Calculated properties

In the lab, FePt (P4/mmm) at ambient pressure shows a volume of 13.70 Å³/atom (diffraction). fct iron platinum (at 12 GPa) was studied in MACE-MPA-0 (machine-learned potential), where its volume equals 13.3 Å³/atom.

Within DFT-PBEsol, CuAg2W (P4/mmm, #123) is found to have a volume of 14.9 Å³/atom.

AlRuW2 (Cmmm, #65) was studied in DFT-PBEsol, where its volume equals 14.8 Å³/atom.

Experiment gives AlTaO4 (C2/m) a volume of 11.73 Å³/atom (diffraction). AlTaO4 (aluminum tantalate) (P2/c, #13) was studied in DFT-PBEsol, where its volume equals 10.0 Å³/atom.

CdZn3Pb2O6 (C2, #5) was studied in HISS+SOC, where its volume equals 13.1 Å³/atom.

Ru5NiTi (P4/mmm, #123) was studied in DFT-PBEsol, where its volume equals 14.0 Å³/atom.

In the lab, PbCl4 (C2/c) shows a volume of 30.40 Å³/atom (150 K, diffraction). Within sX-LDA, PbCl4 (lead tetrachloride) (I-42m, #121) is found to have a volume of 28.5 Å³/atom.

Within DFT (r2SCAN), Au2Sr4AsP (P2/m, #10) is found to have a volume of 32.0 Å³/atom.

GaAlIn2Se6 (P1, #1) was studied in DFT-PBEsol, where its volume equals 26.5 Å³/atom.

ZnCoV4 (P4/mmm, #123) was studied in DFT (r2SCAN), where its volume equals 12.8 Å³/atom.

Within hybrid DFT (HSE06), ordered Hg0.2Zn0.8Te (I-4m2, #119) (at 2 GPa) is found to have a volume of 29.0 Å³/atom.

ordered Pt4Sn0.5Ge0.5 (C2/m, #12) was studied in WC, where its volume equals 17.0 Å³/atom.